crystal & symmetry & system & functional & remark & volume [Å³/atom] & experimental value \\
\hline
ZrHfGe2O8 & No. 82 & -0.75% biaxial strain in the (001) plane & SevenNet-0 (machine-learned potential) & - & 10.6 & - \\
2H-GaCuO2 & - & +1% biaxial strain in the (11-20) plane & PET-OMAD-S (machine-learned potential) & - & 11.0 & unstrained GaCuO2 (R-3m): volume = 11.32 Å³/atom (diffraction) \\
lithium gold chloride (LiAuCl2) & No. 166 & at 9 GPa & revPBE+D3 & - & 16.5 & - \\
Mn3TeO6 & No. 146 & - & PBEsol & - & 11.4 & Mn3TeO6 (R-3): volume = 12.11 Å³/atom (293 K, diffraction) \\
Ge4ScBi3Te10 & No. 6 & +1.5% biaxial strain in the (001) plane & PET-OMAD-S (machine-learned potential) & - & 31.3 & - \\
CuSO3 & No. 11 & - & PBE+D3(BJ) & - & 12.1 & - \\
GaKSTe & No. 160 & - & PBEsol & - & 33.8 & - \\
Ge2Sn & P-3m1 & - & r2SCAN & - & 26.9 & - \\
InAlGaScO6 & No. 146 & +1.5% uniaxial strain along [0001] & SevenNet-0+D3(BJ) (machine-learned potential) & - & 10.8 & - \\
calcium manganese oxide (CaMnO3) & No. 62 & - & MACE-MPA-0 (machine-learned potential) & not the ground state & 10.9 & - \\
SnBiSbTe4 & R3m & - & rVV10 & - & 34.8 & - \\
zinc-blende ZnS & - & at 3 GPa & PBE & - & 19.5 & ZnS (F-43m) at ambient pressure: volume = 19.84 Å³/atom (diffraction) \\
lead zirconium titanium oxide (Pb2ZrTiO6) & No. 160 & - & PBE & - & 13.8 & - \\
ordered Mg0.4Zn0.6O & No. 44 & - & PBEsol & - & 11.8 & - \\
Pd4GeSi & P-6 & -0.75% biaxial strain in the (0001) plane & r2SCAN & - & 14.5 & - \\
lithium niobium bismuth oxide (Li2NbBiO6) & No. 146 & R3 order with 60% unlike pairs & PET-OMAD-S (machine-learned potential) & - & 12.3 & - \\
ruthenium gallium phosphide (Ru2GaP) & No. 4 & - & PBEsol & - & 13.5 & - \\
TaPV2O10 & Pm & - & PBE & - & 13.5 & - \\
magnesium cadmium antimonide (Mg14CdSb) & No. 187 & - & PBE & - & 22.7 & - \\
rubidium lead iodide (RbPbI3) & No. 221 & at 2 GPa & PBE & - & 46.4 & - \\
ScLaB6C6 & No. 160 & - & PBEsol & - & 9.4 & - \\
GdFeO3-type TiLaO3 & - & +0.75% biaxial strain in the (001) plane & PBEsol & - & 12.1 & unstrained TiLaO3 (Pnma): volume = 12.52 Å³/atom (diffraction) \\
WTaSe2Te2 & No. 156 & - & optB88-vdW & - & 24.9 & - \\
Ta3WMo3 & R3m & -0.75% biaxial strain in the (0001) plane & PBEsol & - & 16.1 & - \\
strontium scandium tin oxide (SrSc2SnO6) & No. 155 & - & LDA & - & 12.3 & - \\
GaAlAs2 & P2/m & - & GFN1-xTB (tight binding) & - & 24.4 & - \\
α-cristobalite SiO2 & P41212 & -0.75% biaxial strain in the (001) plane & PBEsol & - & 14.7 & unstrained SiO2 (P41212): volume = 14.27 Å³/atom (296 K, diffraction) \\
strontium hafnium ruthenium oxide (Sr2HfRuO6) & No. 12 & - & PBEsol & - & 12.7 & - \\
TiSiO4 & No. 216 & - & SevenNet-0+D3(BJ) (machine-learned potential) & - & 20.7 & - \\
SbGa2AlN4 & No. 156 & - & PBEsol & - & 12.5 & - \\
ordered Si0.5Ge0.5 & No. 156 & at 2 GPa & MACE-MPA-0 (machine-learned potential) & - & 21.3 & - \\
Ca3NSb & No. 221 & - & LDA & - & 21.4 & volume = 22.87 Å³/atom (diffraction) \\